1. Zn2Pb3Te5 in I-4m2: PBEsol (remark: without LO-TO splitting) top optical phonon 169 cm⁻¹
2. MgSiO3 in R32, at 6 GPa: r²SCAN (remark: without LO-TO splitting) top optical phonon 861 cm⁻¹ [expt.: MgSiO3 (R-3) at ambient pressure: highest zone-centre phonon 802 cm⁻¹ (powder, 293 K, Raman spectroscopy)]
3. Ba1 Te2 Y1 in R-3m, #166: MACE-MPA-0 (machine-learned potential) (remark: without LO-TO splitting) top optical phonon 129 cm⁻¹
4. Li2 S1 Te3 Tl2 in C2, #5, (001) plane strained biaxially by +0.5%: r²SCAN (remark: without LO-TO splitting) top optical phonon 367 cm⁻¹
5. Sr2PtH4 in I4/mmm, +2% biaxial strain in the (001) plane, other dimensions held: vdW-DF3-opt1 (remark: without LO-TO splitting) top optical phonon 1986 cm⁻¹
6. Cd2 Hg1 S2 Te1 in Imm2, #44, (010) plane strained biaxially by -1.5%: LDA (remark: without LO-TO splitting) top optical phonon 293 cm⁻¹
7. As3 In7 P2 Sb2 in R3m, #160: PBEsol (remark: without LO-TO splitting) top optical phonon 303 cm⁻¹
8. YZnSn2 in P4/nmm, -0.5% biaxial strain in the (001) plane: PBEsol (remark: without LO-TO splitting) top optical phonon 189 cm⁻¹
9. Ba3 Ca1 in Fm-3m, #225: r²SCAN (remark: without LO-TO splitting) top optical phonon 104 cm⁻¹
10. Ag1 Ga1 Sc2 in P4/mmm, #123: PBEsol (remark: without LO-TO splitting) top optical phonon 241 cm⁻¹
11. As1 Ga1 S1 Se3 in P1, #1, fixed GaPSSe₃ cell: PBEsol (remark: without LO-TO splitting) top optical phonon 379 cm⁻¹
12. BiN2F5 in Immm, +2.4% shear strain between [010] and [100]: PET-OMAD-S+D3(BJ) (machine-learned potential) (remark: without LO-TO splitting) top optical phonon 2378 cm⁻¹
13. Hf1 La1 Nb1 O6 in P-31c, #163: PBEsol (remark: without LO-TO splitting) top optical phonon 708 cm⁻¹
14. Co2 Cu3 Ni1 Sn6 in R-3, #148, under 4 GPa: r²SCAN (remark: without LO-TO splitting) top optical phonon 266 cm⁻¹
15. Ag1 Ba1 Ca1 Cd1 in Amm2, #38: PBEsol (remark: without LO-TO splitting) top optical phonon 145 cm⁻¹
16. Ge1 Ni1 Zr4 in I422, #97: MACE-MPA-0 (machine-learned potential) (remark: without LO-TO splitting) top optical phonon 195 cm⁻¹